Compound	Symmetry	Case	expt.	Functional	Remark	Cell volume per atom [Å^3/atom]
NiAs-type niobium(II) sulfide	-	-	volume = 15.42 Å³/atom (diffraction)	MACE-MPA-0 (machine-learned potential)	-	15.7
Ti-Zn-Ga compound TiZnGa₂	C2/m	-	-	PBEsol	-	14.6
Ti-Ag compound Ti₅Ag₃	P4̄m2	-	-	EAM (force field)	-	18.2
Al1 As1 B2 P2	I4̄m2	under biaxial strain of -1.5% in the (100) plane	-	PET-OMat-S (machine-learned potential)	-	15.0
In2Ga2NSb3	P3m1	-	-	HSEsol	-	25.9
Ba2InRh3O8	R3m	-	-	PBE0-1/3	-	14.9
Ti-Fe-Zn compound Ti₃Fe₂Zn	P4/mmm	at 5 GPa	-	PBEsol	-	12.9
As2 Nb1 Si2 Zr1	P4mm	-	-	HSE06	-	16.8
VRuCoSi₃ (vanadium ruthenium cobalt silicide)	R3m	-	-	N12	-	13.7
SrMgAl4	P6/mmm	+1% uniaxial strain along [11-20]	-	PBEsol	doubtful: the k-mesh, or the interpolation on it, may be too coarse	22.0
half-Heusler ScAuSn	F4̄3m	at 4 GPa	ScAuSn (F-43m) at ambient pressure: volume = 22.04 Å³/atom (diffraction)	r²SCAN	-	21.8
Au-Cu compound AuCu	I4₁/amd	-	AuCu (P4/mmm): volume = 14.39 Å³/atom (diffraction)	BLYP	-	16.3
C4 La4 O1 S3	Cm	-	-	LDA	-	20.5
ordered Ba₀.₅Ca₀.₅As	P6̄m2	-	-	LDA	-	29.4
ordered GaTe₀.₂₅Se₀.₂₅S₀.₅	Cm	under biaxial strain of +2% in the (100) plane	-	PET-OMAD-S+D3(BJ) (machine-learned potential)	-	23.9
Al-Ni-Pt compound AlNiPt₂	P4/mmm	-	-	r²SCAN	-	13.5
MgZr4InC2	P-6m2	-	-	r²SCAN	-	18.8
W-Au-Pd compound W₂AuPd₃	Pmm2	+2.4% axial strain in the [001] direction	-	r²SCAN+D3(BJ)+SOC	-	15.1
Zr4Pt3NiGe4	R3m	-	-	r²SCAN+rVV10	-	18.7
Rb₂LiYBr₆ elpasolite	Fm3̄m	-	-	SevenNet-l3i5 (machine-learned potential)	-	34.2
MgSn₅Te₆ (magnesium tin telluride)	C2/m	-	-	PET-OMat-S (machine-learned potential)	-	32.0
ordered Si₀.₅Ge₀.₅	Pmma	at 1 GPa	-	SevenNet-l3i5 (machine-learned potential)	-	21.6
ordered Ba₀.₅Ca₀.₅O	P6₃/mmc	-	-	r²SCAN+D3(BJ)-ATM	-	16.8
AgIrS₂ (silver iridium sulfide)	R3̄m	-	-	MACE-MPA-0 (machine-learned potential)	-	20.4
ordered Hg₀.₂₅Cd₀.₇₅Te	Amm2	-	-	r²SCAN	-	35.3
KBiSe₂ (potassium bismuth selenide)	R3m	at 3 GPa	KBiSe2 (R-3m) at ambient pressure: volume = 30.22 Å³/atom (298 K, diffraction)	PBEsol	-	27.9
Hg4 Mg2 S3 Se3	P1	-	-	PET-OMAD-S (machine-learned potential)	-	26.0
NaSr₂Nb₃O₁₀ (sodium strontium niobium oxide)	P4/mmm	-	-	PBEsol	-	14.3
CuAl₂Si (copper aluminum silicide)	P6₃/mmc	-	-	SevenNet-l3i5 (machine-learned potential)	doubtful: it relaxed to a cell whose proportions differ from the given one's by over 8%	15.8
ordered In₀.₇₅Al₀.₂₅Sb₀.₇₅As₀.₂₅	Pmm2	-	-	r²SCAN	-	31.8
Br1 I1 Pb1	P2₁/m	under biaxial strain of -1% in the (100) plane	-	r²SCAN+rVV10	-	39.2
Al1 As1 S1 Zn1	R3m	under biaxial strain of +2% in the (101̄0) plane	-	r²SCAN	-	21.8